DFT results

Compound & Symmetry & Case & experiment & Method & Remark & Result \\
\hline
LiLaVAs₂ & No. 47 & - & - & GGA-PBEsol & - & net magnetic moment μ 0.42 μ_B/atom \\
Ti₄HfCN₄ & No. 160 & -2.25% biaxial strain in the (0001) plane & - & r2SCAN+SOC & - & N(E) within ~0.2 eV of EF 0.346 states/eV per atom; strain energy 18.26 meV per atom; direction-averaged in-plane stress σip (positive for tension) -13.14 GPa \\
ordered CdSe₀.₅Te₀.₅ & No. 115 & - & - & r²SCAN & - & E − E(R-3m) -142.4 meV per atom \\
PtNi₃Al₄ & No. 146 & +1% uniaxial strain along [0001] & - & PET-OMAD-S (machine-learned potential) & - & strain energy 0.676 meV per atom; stress along the uniaxial loading direction (positive for tension) 1.744 GPa \\
Mg₄As₂O₉ & No. 165 & - & - & GGA-PBE & - & mean atomic volume 10.2 Å³/atom \\
Cs₂HgCl₄ & No. 4 & -0.8% biaxial strain in the (010) plane & unstrained Cs2HgCl4 (Pnma): volume 35.38 Å³/atom (diffraction) & PBEsol+D3(BJ) & doubtful: it relaxed to a cell whose proportions differ from the given one's by over 8% & mean atomic volume 31.0 Å³/atom \\
Mn₂NiO₃ & No. 164 & - & - & GGA-PBE & - & C44 46.35 GPa; highest spin moment of any atom 3.950 Bohr magnetons; ν_VRH 0.351; speed of sound (longitudinal, polycrystalline) 6.292 km s⁻¹; vt (polycrystal) 3.013 km s⁻¹; θD from the mean sound velocity 464.4 K \\
Ag2PbSnS4 & C2/m & - & - & LDA & - & N(E) within ~0.2 eV of EF 0.222 states/eV per atom \\
Ca₂ZrTiO₆ & No. 123 & - & - & rigid-ion Morse (force field) & - & G_VRH 101.4 GPa; Hill Young's modulus EH 256.2 GPa; C11 372.3 GPa; C12 80.07 GPa; C13 87.51 GPa; C33 370.4 GPa \\
LuB₆ & No. 221 & - & - & GGA-PBEsol & - & formation energy -0.27 eV/atom \\
VN & P63mc & - & VN (Fm-3m): formation enthalpy -217.1 kJ/mol (298.15 K) & PET-OMat-S (machine-learned potential) & - & formation energy -0.85 eV/atom \\
Mo₂MnFe & No. 123 & - & - & GGA-PBEsol & - & N(E) within ~0.2 eV of EF 1.169 states/eV per atom; average electron speed at the Fermi level 2.528 10⁵ m/s; spin polarization near the Fermi level 19.73 %; highest spin moment of any atom 1.826 Bohr magnetons \\
FeB-type TiSi & No. 62 & - & formation enthalpy -39.2 kcal/mol (298 K) & LDA & - & formation energy -0.86 eV/atom \\
PbCaTi2O6 & R3m & -2% biaxial strain in the (0001) plane & - & PET-MAD-S 1.6 (machine-learned potential) & - & strain energy 10.18 meV per atom; direction-averaged in-plane stress σip (positive for tension) -7.023 GPa \\
Re₃Fe₃Pt₂ & No. 38 & -4.5% uniaxial strain along [001] & - & r²SCAN & - & net magnetic moment μ 0.79 μ_B/atom \\
Y3Al2 & P42/mnm & -1.2% uniaxial strain along [001] & unstrained Y3Al2 (P42/mnm): a = 8.239, c = 7.648 Å; unstrained Y3Al2 (phase not stated): density 4.101 g/cm³ (X-ray density) & GGA-PBE & - & cell length a 8.272 angstrom; cell length c 7.539 angstrom; D_calc 4.129 g/cc; mean nearest-neighbour distance 3.011 angstrom; minimum first-shell coordination distance d_min of Y 3.065 angstrom; maximum distance from Y to its first-shell neighbors 3.928 angstrom \\
MnFePd₆ & No. 123 & +1.5% biaxial strain in the (001) plane & - & RPBE & - & net magnetic moment μ 1.09 μ_B/atom \\
Sr₂ZrTiO₆ & No. 87 & +1.5% biaxial strain in the (110) plane & - & GGA-PBEsol & - & mean atomic volume 13.0 Å³/atom \\
GaP & - & - & volume 20.24 Å³/atom (diffraction) & revPBE & - & mean atomic volume 21.3 Å³/atom \\
PbV₂O₆ & No. 12 & - & - & rev-vdW-DF2 & - & mean atomic volume 14.2 Å³/atom \\
MgBe₂As₂ & No. 164 & - & - & CHGNet 0.3.0 (machine-learned potential) & - & bulk modulus B0 86 GPa \\
PrAlSn & No. 109 & -3% biaxial strain in the (001) plane & - & GGA-PBE & - & out-of-plane strain ε⊥ for the (001) orientation 2.291 % \\
ordered Ge₀.₂₅Si₀.₇₅ & No. 115 & -3% biaxial strain in the (001) plane & Ge0.25Si0.75 (diamond-type random alloy, Fd-3m): highest zone-centre phonon 502 cm⁻¹ (film, 300 K, Raman scattering) & PET-OMat-S (machine-learned potential) & without LO-TO splitting & maximum zone-center phonon frequency (no LO-TO splitting) 496 cm^-1 \\
CsRbTiCl₆ & No. 216 & - & - & LDA & - & calculated band gap 2.06 eV \\